1. Y2HfGeO7 (Cm), +1.6% uniaxial deformation along [010]: PBEsol (remark: without LO-TO splitting) highest Γ-point phonon frequency 891 cm-1
2. HgZn2Te3 (P3m1): Stillinger-Weber (force field) volume per atom 30.0 Å³ per atom
3. MnVOF5 (P31): PBE+U volume per atom 14.8 Å³ per atom
4. NaCl-type cadmium selenide, rock-salt (B1) input geometry: r2SCAN+D3(BJ) (remark: doubtful) electronic density of states near the Fermi level (within about 0.4 eV) 0.089 states/eV per atom
5. Cu2CdTiS4 (I-42m), -2.25% biaxial strain in the (110) plane: PBEsol energy difference ΔE with respect to the unstrained lattice 6.608 meV per atom, mean biaxial stress (tension positive) -2.409 GPa
6. ordered MgAl0.5Ga1.5O4 (R-3m): SevenNet-l3i5 (machine-learned potential) (remark: without LO-TO splitting) highest Γ-point phonon frequency 662 cm-1
7. ordered InSe0.5S0.5, two-dimensional structure: PET-OMat-S (machine-learned potential) (remark: without LO-TO splitting) highest Γ-point phonon frequency 258 cm-1
8. hafnium disulphide, two-dimensional structure: rev-vdW-DF2 CBM depth below vacuum 5.31 eV
9. CoNi3B2 (Fmm2), ε_biax = +1.5% in the (001) plane: PBE net spin moment 0.16 Bohr magnetons per atom
10. CoNiCu (P3m1), -1.6% uniaxial deformation along [11-20]: MACE-MPA-0 (machine-learned potential) energy difference ΔE with respect to the unstrained lattice 2.098 meV per atom, uniaxial stress (tension positive) -3.850 GPa
11. Ga3AlN4 (P-43m): HSE06@PBE computed bandgap 3.84 eV; vs expt.: Ga3AlN4 (alloy, P63mc): band gap 3.95 eV (film, 106 nm, 300 K, spectroscopic ellipsometry)
12. ordered Cd1.5Mg0.5SnO4 (Pm): PW91 computed bandgap 0.97 eV
13. CaPbTi2O6 (P4mm), +0.75% uniaxial deformation along [110]: PBE volume per atom 13.4 Å³ per atom
14. Sc4GaN5 (C2/m): PBE electron effective mass m* 0.31 mₑ
15. Sr2GaVO6 (Fm-3m): PET-OMat-S+D3(BJ) (machine-learned potential) bulk modulus B 166 GPa
16. thallium(I) chloride (Fm-3m), shear strain of +0.75% between the [110] and [001] directions: PBE nearest-neighbor distance averaged over all atoms 3.261 Å, shortest Cl nearest-neighbour distance 3.261 Å, distance from chlorine to the furthest atom in its first coordination sphere 3.261 Å